According to PBE, a neutral Ti(Pt) center in α-TiPt (32-atom supercell) has a D(E) averaged from about 0.4 eV below to about 0.4 eV above EF of 1.050 states/eV per atom.

At the PBE level, a neutral In vacancy (6-fold site) in Ni2In3 in P-3m1 (30-atom cell) shows a D(E) averaged from about 0.4 eV below to about 0.4 eV above EF of 0.427 states/eV per atom.

According to PBE, a neutral V(Cr) center in CrN in #139 (32-atom supercell) (remark: doubtful) has a D(E) averaged from about 0.4 eV below to about 0.4 eV above EF of 0.653 states/eV per atom and a spin polarization ratio near the Fermi energy of 3.40 %.

According to PBE, a neutral C vacancy in W2C in Pbcn (24-atom cell) has a D(E) averaged from about 0.4 eV below to about 0.4 eV above EF of 0.497 states/eV per atom.

According to LAK, AuCu2AsS4 in #111 has a D(E) averaged from about 0.4 eV below to about 0.4 eV above EF of 0.429 states/eV per atom.

At the r²SCAN level, a neutral V(In) center (next to 6 As, 1 Ga and 1 In) in In5GaAs6 in #38 (24-atom supercell) shows a D(E) averaged from about 0.4 eV below to about 0.4 eV above EF of 0.313 states/eV per atom.

According to vdW-DF-C09, a Cu(Sn) center in α-SnO (-0.75% biaxial strain in the (001) plane, 1/16 doping) has a D(E) averaged from about 0.4 eV below to about 0.4 eV above EF of 0.139 states/eV per atom, a total spin moment ms of the cell of 0.000 μB and a largest single-site spin moment (m_max) of 0.000 μB.

According to LDA, a neutral Te(Mo) center in MoVS2Te2 in #156 (24-atom supercell) has a D(E) averaged from about 0.4 eV below to about 0.4 eV above EF of 0.512 states/eV per atom, a spin polarization ratio near the Fermi energy of -14.65 %, a total spin moment ms of the cell of 2.685 μB and a largest single-site spin moment (m_max) of 0.738 μB.

According to PBE, a neutral V(C) center (site 1 of 5) in HfTa3WC5 in #8 (30-atom supercell) has a D(E) averaged from about 0.4 eV below to about 0.4 eV above EF of 0.337 states/eV per atom.

According to PBEsol, a Cl(C) center (next to 1 Nb and 5 Ti) in Ti7NbC4 in #160 (x_Cl = 25%) has a D(E) averaged from about 0.4 eV below to about 0.4 eV above EF of 0.731 states/eV per atom.

According to PBE, a neutral V(Pt) center in Pt2Al3 in #164 (30-atom supercell) (remark: doubtful) has a D(E) averaged from about 0.4 eV below to about 0.4 eV above EF of 0.225 states/eV per atom.

At the PBE+D3(BJ) level, a Cl(Te) center in PtSeTe in #156 (sublattice concentration 1/9) shows a D(E) averaged from about 0.4 eV below to about 0.4 eV above EF of 0.370 states/eV per atom.

According to LDA, an In(Ga) center (site 3 of 4) in Ga4Al2N3As3 in #156 (sublattice concentration 1/12) has a D(E) averaged from about 0.4 eV below to about 0.4 eV above EF of 0.091 states/eV per atom.

According to optB88-vdW, TaNb2P3 in #187 has a D(E) averaged from about 0.4 eV below to about 0.4 eV above EF of 0.290 states/eV per atom.

When Fe (fcc, Fm-3m) is measured, the ordered moment is 0.7 μB (for Fe, metastable fcc phase). According to PBE, Fe in #225 has a D(E) averaged from about 0.4 eV below to about 0.4 eV above EF of 1.595 states/eV per atom, a spin polarization ratio near the Fermi energy of 14.36 % and a largest single-site spin moment (m_max) of 1.059 μB.

According to r²SCAN, a C(B) center in perovskite-type ScRh3B (x_C = 12.5%) has a D(E) averaged from about 0.4 eV below to about 0.4 eV above EF of 0.495 states/eV per atom.

At the r2SCAN+rVV10 level, Hf2TaNbWC5 in Cm shows a D(E) averaged from about 0.4 eV below to about 0.4 eV above EF of 0.295 states/eV per atom.

According to r²SCAN, CaPt3O4 in #223 has a D(E) averaged from about 0.4 eV below to about 0.4 eV above EF of 0.187 states/eV per atom.

According to r²SCAN, rock-salt LaTe in Fm-3m has a D(E) averaged from about 0.4 eV below to about 0.4 eV above EF of 0.672 states/eV per atom.

According to r2SCAN+D3(BJ), Br substituting for S (next to 1 Mo and 2 Ta) in TaMo2ReS8 in Pmm2 (1 in 16) has a D(E) averaged from about 0.4 eV below to about 0.4 eV above EF of 0.272 states/eV per atom.

According to PBE, Bi substituting for S in AgInSSe in R3m (1 in 7) (remark: doubtful) has a D(E) averaged from about 0.4 eV below to about 0.4 eV above EF of 0.286 states/eV per atom.

At the PBE level, Si8C7Ge in #6 shows a D(E) averaged from about 0.4 eV below to about 0.4 eV above EF of 0.079 states/eV per atom.

According to PBE, Pt4GeSi3 in #6 has a D(E) averaged from about 0.4 eV below to about 0.4 eV above EF of 0.246 states/eV per atom.

At the PBE level, a Hf(V) center (3-fold site) in V5B2Si in #69 (sublattice concentration 1/20) shows a D(E) averaged from about 0.4 eV below to about 0.4 eV above EF of 0.498 states/eV per atom.

According to PBE, a Ge(Al) center (site 1 of 6) in Ta2NbWAl12 in #47 (sublattice concentration 1/24) has a D(E) averaged from about 0.4 eV below to about 0.4 eV above EF of 0.237 states/eV per atom.

When FeNi3 (Cu3Au type, Pm-3m) is measured, the ordered moment is 2.97 μB (for Fe, ordered, neutron diffraction). According to WC, FeNi3 in #225 has a D(E) averaged from about 0.4 eV below to about 0.4 eV above EF of 1.372 states/eV per atom, a spin polarization ratio near the Fermi energy of -44.78 % and a largest single-site spin moment (m_max) of 2.731 μB.

According to PBE, a neutral Al(Y) center in YRu3AlSi in #187 (36-atom supercell) has a D(E) averaged from about 0.4 eV below to about 0.4 eV above EF of 0.882 states/eV per atom.

At the PBE level, a neutral V(Si) center (next to 2 Nb, 5 Si and 3 W) in NbWSi4 in #12 (36-atom supercell) shows a D(E) averaged from about 0.4 eV below to about 0.4 eV above EF of 0.358 states/eV per atom.

In the lab, Co (cubic close-packed (fcc), nanocrystalline, Fm-3m) shows an ordered moment of 1.8 μB (film, 21.6 nm, for Co, 300 K, SQUID magnetometry). At the AM05 level, fcc Co shows a D(E) averaged from about 0.4 eV below to about 0.4 eV above EF of 1.078 states/eV per atom, a spin polarization ratio near the Fermi energy of -65.30 % and a largest single-site spin moment (m_max) of 1.688 μB.

According to PBE, Ag2Al3 in P-3m1 has a D(E) averaged from about 0.4 eV below to about 0.4 eV above EF of 0.327 states/eV per atom.

According to r²SCAN, epsilon-HfH2 in #139 has a D(E) averaged from about 0.4 eV below to about 0.4 eV above EF of 0.185 states/eV per atom.

At the GFN1-xTB (tight binding) level, TiMoS4 in #187 (remark: doubtful: it relaxed to a cell whose proportions differ from the given one's by over 8%) shows a D(E) averaged from about 0.4 eV below to about 0.4 eV above EF of 0.378 states/eV per atom.